Simulation summary

Compound, Symmetry, Case, Functional, Volume per atom [Å³ per atom], lab value
C4H10NO5Re, Pca21, at 2 GPa, MACE-MPA-0+D3(BJ) (machine-learned potential), 9.1, "C4H10NO5Re (Pca21) at ambient pressure: volume 9.40 Å³/atom (100 K, diffraction)"